formula & method & result & experimental value \\
\hline
corundum-type Mg$_4$Nb$_2$O$_9$ & DFT (r2SCAN) & formation energy -3.00 eV/atom & formation enthalpy -4424 kJ/mol, or -3.057 eV/atom (powder, DSC heat of reaction of MgO with Nb2O5) \\
three-coordinate fluorine with a neighboring titanium atom in HfO$_2$ at a relative chemical potential Δμ(O) of −4.5 eV & r2SCAN (Freysoldt) & depth of the first electron 1.71 eV; relaxation energy of the first electron 0.880 eV; binding energy 0.0426 eV & - \\